| Formula | Symmetry | System | Method | Result | lab value |
|---|---|---|---|---|---|
| vanadium trifluoride | Pm-3m, No. 221 | - | PET-OMat-S (machine-learned potential) | volume per atom 15.3 Å^3/atom | VF3 (R-3c): volume 12.95 Å³/atom (diffraction) |
| Nb<sub>11</sub>Ni | Immm, No. 71 | - | PBEsol | volume per atom 16.9 Å^3/atom | - |
| Hf<sub>2</sub>WAl<sub>3</sub> | R-3m, No. 166 | uniaxial [0001] strain of +3%, laterally clamped | SG4 | DOS within ~0.2 eV of E<sub>F</sub> 0.650 states/eV per atom; ΔE vs. the undeformed cell 12.56 meV atom⁻¹; uniaxial normal stress (compression negative) 7.719 GPa | - |
| vanadium(IV) telluride | P-6m2, No. 187 | - | rVV10 | volume per atom 27.4 Å^3/atom | VTe2 (C2/m): volume 24.47 Å³/atom (diffraction) |
| InAl<sub>2</sub>GaAsBi<sub>3</sub> | Pm, No. 6 | at a pressure of 3 GPa | PBEsol | volume per atom 29.1 Å^3/atom | - |
| TiNi<sub>2</sub> | Cmcm, No. 63 | uniaxially strained by +2% along [010] | HSE06 | calculated band-gap energy 0.00 eV | - |
| TiVInC | P-6m2, No. 187 | - | PBEsol | electrical resistivity at 300 K 41.6 uOhm cm | - |
| HfTiS4 | C2/c | - | r2SCAN+rVV10 | minimum optical phonon frequency ω<sub>min</sub> at the Γ point (imaginary modes negative) 58.51 cm^-1 | - |
| NbS | Pm-3m | - | PBEsol | DOS within ~0.2 eV of E<sub>F</sub> 0.498 states/eV per atom | - |
| La<sub>2</sub>SbO<sub>2</sub> | I4/mmm, No. 139 | - | r2SCAN | minimum optical phonon frequency ω<sub>min</sub> at the Γ point (imaginary modes negative) 71.01 cm^-1 | - |
| D1a WNi<sub>4</sub> | - | - | PBEsol | volume per atom 11.3 Å^3/atom | volume 11.67 Å³/atom (diffraction) |
| ZrPd<sub>2</sub>P<sub>2</sub> | P-3m1, No. 164 | - | LDA | formation energy -0.91 eV per atom | - |
| Ba3Mg3Pd3ZnCd2 | Cm | - | r2SCAN | density 5.444 g cm⁻³; mean nearest-neighbour distance 2.852 Å; lattice constant a 8.207 Å; cell parameter along the b axis 14.22 Å; lattice constant c 6.335 Å; conventional unit cell angle β 115.5 deg | - |
| BeZn2Te3 | P3m1 | - | LDA+U | volume per atom 25.2 Å^3/atom | - |
| Ca<sub>2</sub>ZnAl<sub>6</sub> | C2/m, No. 12 | - | r2SCAN+SOC | calculated band-gap energy 0.00 eV | - |
| SrPdO<sub>3</sub> | P6<sub>3</sub>22, No. 182 | - | r2SCAN | volume per atom 15.2 Å^3/atom | - |